DFT results

At the LDA level, Si substituting for Sb in Al2AsSb in C2/m (1 in 18) shows a density of states within about 0.4 eV of the Fermi energy of 0.380 states/eV per atom.
As measured, Rb0.5K0.5C (Pnma) has a = 8.086, b = 5.218, c = 9.584 Å (298 K, laboratory powder X-ray diffraction, on the paper's own axes). At the HSE06 level, orthorhombic ordered Rb₀.₅K₀.₅C in Pnma, orthorhombic shows an a of 7.901 Å, a lattice constant b of 5.756 Å, a lattice parameter c of 9.022 Å, a ρ of 2.405 g cm⁻³, a mean NN distance of 2.168 Å and a shortest interatomic distance of 1.256 Å.
According to vdW-DF3-opt1, neutral antisite yttrium on the indium sublattice in hexagonal In₃CoY₈ in P6₃mc, hexagonal (periodic cell with 24 atoms) has a theoretical HOMO-LUMO gap of 0.000 eV.
According to r2SCAN+D3(BJ), triclinic Ge₄Te₃SSe₄ in P1, triclinic has a conduction-band effective mass of 0.68 m0.
At the r2SCAN level, orthorhombic ordered Cs₀.₇₅Rb₀.₂₅F₂ in Immm, orthorhombic shows an average volume per atom of 20.5 A^3/atom.
According to HSE06, manganese-site rhenium in pyrochlore Mn₂Sc₂O₇ (substituted fraction x = 1/8) has an a of 9.620 Å, a mean distance between the dopant and its 6 nearest neighbours of 1.970 Å and a ΔV_atom/V_atom of 2.168 %.
At the r2SCAN-L level, tetragonal Cd₂SPo in I4̄2d, tetragonal shows an E_form of -0.53 eV per atom.
According to optB86b-vdW, Hf4Zr2GaSb2 in Amm2 (remark: doubtful: it includes the strain energy of another functional's geometry) has an E_form of -0.58 eV per atom.
At the HSE06 level, the (101) surface of tetragonal Mo₄WSi₃ in I4/mcm, tetragonal (slab thickness = 4.4 Å) shows a density of states within about 0.2 eV of the Fermi energy of 0.520 states/eV per atom.
According to r2SCAN, the (112̄0) surface of rhombohedral ordered Mg₀.₄Cd₀.₆Te in R3m, rhombohedral (slab thickness = 9.2 Å) has a surface energy σ of 0.31 J/m^2.
At the PBEsol level, the (010) surface of monoclinic Al₄Cu₂Ti₃ in C2/m, monoclinic (slab thickness = 8.5 Å) shows an electron work function of 4.53 eV.
According to optB86b-vdW, the (010) surface of GaAl2P2Sb in Cm (10.0 Å film) (remark: doubtful: it includes the strain energy of another functional's geometry) has a surface energy σ of 0.84 J/m^2.